{"formula": "Ca2AlGeAs", "sg": "P-1", "case": "neutral Al vacancy, 30-atom cell, from the pure elements", "xc": "SCAN+rVV10", "remark": "doubtful: it includes the strain energy of another functional's geometry", "defect formation energy [eV]": 1.88}
{"formula": "TaWMo2P4", "sg": "P3m1", "case": "(11-20) surface, 8.1 Å film", "xc": "vdW-DF3-opt1", "remark": "doubtful: it includes the strain energy of another functional's geometry", "surface energy [J/m2]": 2.74}
{"formula": "CoPdGe4", "sg": "R-3m", "xc": "PBEsol", "remark": "doubtful: it relaxed to a cell whose proportions differ from the given one's by over 8%", "density of states within about 0.4 eV of the Fermi level [states/eV per atom]": 0.374}
{"formula": "Ta2Co5NiAl4", "sg": "I4/mmm", "xc": "r2SCAN", "density [g/cm³]": 9.357, "mean distance to the nearest neighbour [Å]": 2.472, "lattice constant a [Å]": 3.942, "lattice constant c [Å]": 18.80, "mean distance from Co to its 8 nearest neighbours [Å]": 2.532, "mean distance from Ni to its 8 nearest neighbours [Å]": 2.465}
{"formula": "α-AgGaO2", "sg": "R-3m", "case": "Ge substituting for Ag, 1 in 7", "experimental value": "undoped AgGaO2 (R-3m): optical gap 2.38 eV (optical onset)", "xc": "HSE06", "theoretical widest gap near the Fermi level [eV]": 1.486, "theoretical gap between filled and empty levels [eV]": 0.000, "net spin moment of the cell [μB]": 1, "largest spin moment on one atom [μB]": 0.167}
{"formula": "TiMnFeAl", "sg": "F-43m", "xc": "PBEsol", "energy of formation [eV/atom]": -0.39}
{"formula": "MgYPd4Sn2 (11-20)", "sg": "R-3m", "case": "11.5-Å-thick slab", "xc": "HSE06", "theoretical band gap [eV]": 0.00}
{"formula": "BaSI", "sg": "C2/m", "xc": "PET-OMat-S (machine-learned potential)", "shear modulus (Hill average) [GPa]": 9.10, "Young's modulus (Hill average) [GPa]": 23.73, "Poisson's ratio (Hill average)": 0.304, "longitudinal speed of sound in a polycrystal [km/s]": 2.756, "transverse speed of sound in a polycrystal [km/s]": 1.462, "elastic Debye temperature [K]": 144.0}
{"formula": "Cd3Ga2HfO8", "sg": "P1", "case": "point defect Al_Cd (site 3 of 3), 1 in every 6 substituted", "xc": "HSE06", "substitution energy [eV]": -4.04}
{"formula": "LaAuGaAl2 (100)", "sg": "Imm2", "case": "8.6-Å-thick slab", "xc": "WC", "remark": "doubtful: it includes the strain energy of another functional's geometry", "surface energy [J/m2]": 1.35}
{"formula": "Hf3Ru2Pd", "sg": "P4/mmm", "xc": "PBEsol", "density of states within about 0.2 eV of the Fermi level [states/eV per atom]": 0.583, "shear modulus (Hill average) [GPa]": 68.39, "Young's modulus (Hill average) [GPa]": 183.3, "elastic constant C11 [GPa]": 316.1, "elastic constant C12 [GPa]": 118.7, "elastic constant C13 [GPa]": 157.4}
{"formula": "Ti4CrPd3", "sg": "P4/mmm", "xc": "r2SCAN", "elastic constant C33 [GPa]": 200.2, "elastic constant C44 [GPa]": 55.73, "Poisson's ratio (Hill average)": 0.406, "longitudinal speed of sound in a polycrystal [km/s]": 5.210, "transverse speed of sound in a polycrystal [km/s]": 2.069, "elastic Debye temperature [K]": 282.6}
{"formula": "Nb4W2Mo3 (11-20)", "sg": "P-3m1", "case": "4.5-Å-thick slab", "xc": "HISS", "theoretical band gap [eV]": 0.00}
{"formula": "Pd14SnSb", "sg": "P4/mmm", "case": "neutral point defect V_Pd (site 3 of 5), periodic cell with 32 atoms", "xc": "LDA", "density of states within about 0.4 eV of the Fermi level [states/eV per atom]": 1.028}
{"formula": "Nb8Ni (100)", "sg": "I4/mmm", "case": "14.3-Å-thick slab", "xc": "r²SCAN+rVV10", "work function [eV]": 3.75}
{"formula": "Cs2TcBr4I2 (100)", "sg": "I4/mmm", "case": "11.7-Å-thick slab", "xc": "r2SCAN", "surface energy [J/m2]": 0.12}
{"formula": "VMo5 (100)", "sg": "Cmmm", "case": "6.6-Å-thick slab", "xc": "PET-OMat-S (machine-learned potential)", "surface energy [J/m2]": 2.86}
{"formula": "Hg4SSe2Te", "sg": "P1", "case": "neutral point defect V_Hg (next to 1 S, 1 Se and 2 Te), relative to the pure elements, supercell of 32 atoms", "xc": "HSE06", "remark": "doubtful: it includes the strain energy of another functional's geometry", "defect formation energy [eV]": 2.21}
{"formula": "CaScSn6", "sg": "P4/mmm", "case": "Sr substituting for Ca, 1 in 4", "xc": "r2SCAN", "density of states within about 0.4 eV of the Fermi level [states/eV per atom]": 0.430}
{"formula": "RhTeBr", "case": "O substituting for Br in a sheet, 1 in 12", "xc": "r²SCAN+D3(BJ)", "net spin moment of the cell [μB]": 1, "largest spin moment on one atom [μB]": 0.465}
{"formula": "LiSbO3", "sg": "R-3c", "case": "(11-20) surface, 10.4 Å film", "xc": "revTPSS", "remark": "doubtful: it includes the strain energy of another functional's geometry", "surface energy [J/m2]": 1.53}
{"formula": "NbRh (101)", "sg": "P4/mmm", "case": "6.8-Å-thick slab", "xc": "HSE12s+SOC", "remark": "doubtful: it includes the strain energy of another functional's geometry", "surface energy [J/m2]": 2.53}
{"formula": "Ag2GeS2Se (100)", "sg": "Cmc21", "case": "5.9-Å-thick slab", "xc": "HSE06", "mean distance to the nearest neighbour [Å]": 2.307, "distance between the film's outermost nuclei [Å]": 3.842, "shortest distance between two atoms [Å]": 2.190}
{"formula": "K2GeF6", "sg": "P-3m1", "xc": "PBEsol", "theoretical band gap [eV]": 6.02}
{"formula": "PbSnO3 (100)", "sg": "C2/m", "case": "18.8-Å-thick slab", "xc": "PBEsol", "ionization energy [eV]": 6.45}
{"formula": "Co3Pd2CuSe8", "sg": "R3m", "case": "point defect Pt_Pd (4-fold site), 1 in every 4 substituted", "xc": "vdW-DF-cx", "remark": "doubtful: it includes the strain energy of another functional's geometry", "substitution energy [eV]": 0.49}
{"formula": "Ga2Al8P4SbAs5", "sg": "C2", "xc": "r2SCAN", "theoretical band gap [eV]": 1.52}
{"formula": "Cr2GaSe4", "sg": "Fd-3m", "xc": "PBEsol+DMFT", "largest lasting moment of a d shell in the paramagnet [μB]": 3.433, "largest instantaneous moment of a d shell [μB]": 3.631}
{"formula": "Ca5S4Se", "sg": "C2/m", "case": "(100) surface, 11.6 Å film", "xc": "r2SCAN", "electron affinity [eV]": 2.48}
{"formula": "chalcopyrite ZnSnAs2", "case": "point defect P_As, 1 in every 16 substituted", "xc": "r2SCAN", "substitution energy [eV]": 0.01}
{"formula": "ZrTi2Se6", "sg": "C2/m", "xc": "rVV10", "theoretical band gap [eV]": 0.00}
{"formula": "Cu2HfSe2Te", "sg": "C2/m", "xc": "PBEsol", "remark": "doubtful: the gap is so narrow that the bands may be crossed or inverted", "theoretical smallest direct gap [eV]": 0.322}